{"compound": "Zr3Sn", "system": "(001) film, about 10 Å thick, with Pb for the outermost Sn", "method": "hybrid DFT (HSE06)", "electron work function [eV]": 4.10}
{"compound": "HfSbTe", "space_group": "Immm", "system": "(100) surface, 7.7 Å film", "method": "DFT (PBEsol)", "density of states N(E) averaged over approximately EF ± 0.2 eV [states/eV per atom]": 0.572}
{"compound": "GaAl3P2As2", "space_group": "P3m1", "system": "(11-20) surface, 9.8 Å film", "method": "DFT (r2SCAN)", "CBM depth below vacuum [eV]": 3.80}
{"compound": "cassiterite (SnO₂)", "method": "hybrid DFT (HSE06)", "calculated max. energy gap near EF [eV]": 2.928, "calculated HOMO-LUMO gap [eV]": 2.928, "measured": "band gap = 3.8 eV (rutile, powder, UV-vis-NIR diffuse reflectance)"}
{"compound": "Rh₂Zn", "space_group": "I4/mmm", "system": "Mg(Zn) defect, 1 in 9", "method": "DFT (PBEsol)", "energy of substitution [eV]": -0.06}
{"compound": "HfMoZr₆O₁₆", "space_group": "I222", "method": "PBE0", "maximum site-projected spin moment [μ_B]": 1.671}
{"compound": "ordered CdSe₀.₇₅Te₀.₂₅", "space_group": "Amm2", "system": "Sb(Te) defect, 1 in 4", "method": "DFT (r2SCAN)", "a-axis lattice constant [Å]": 4.353, "b lattice parameter [Å]": 8.845, "unit cell dimension c [Å]": 12.60, "mean dopant-site bond length (CN = 4) [Å]": 2.753, "ΔV_atom/V_atom [%]": -0.189}
{"compound": "Sc₃IrO₇", "space_group": "C222₁", "system": "Vac(O)⁰ defect (site 4 of 5), 44-atom cell", "method": "DFT (r2SCAN)", "remark": "not the ground state; doubtful: the average over energy may be far from the value at the Fermi level itself, and can even change the other way", "density of states N(E) averaged over approximately EF ± 0.4 eV [states/eV per atom]": 0.155, "spin polarization around the Fermi energy [%]": -78.99}
{"compound": "In₂GaP₂As", "space_group": "Pm", "system": "Vac(In)⁰ defect (site 1 of 4), 24-atom cell", "method": "r2SCAN+D4", "remark": "doubtful: the moment doesn't fit the electron count, so bands are partly filled on this k-mesh", "total spin moment per cell [μ_B]": 0.852, "maximum site-projected spin moment [μ_B]": 0.415}
{"compound": "YZn₄Ga", "space_group": "Cmmm", "method": "DFT (PBEsol)", "calculated bandgap [eV]": 0.00}
{"compound": "Cr₂₃C₆", "space_group": "Fm3̄m", "system": "B(C) defect, 1 in 6", "method": "DFT-LDA", "remark": "doubtful: it includes the strain energy of another functional's geometry", "energy of substitution [eV]": -0.07}
{"compound": "Mg₁₄NiSn", "space_group": "Amm2", "system": "Vac(Mg)⁰ defect (site 1 of 7), 32-atom cell", "method": "AM05", "density of states N(E) averaged over approximately EF ± 0.4 eV [states/eV per atom]": 0.410}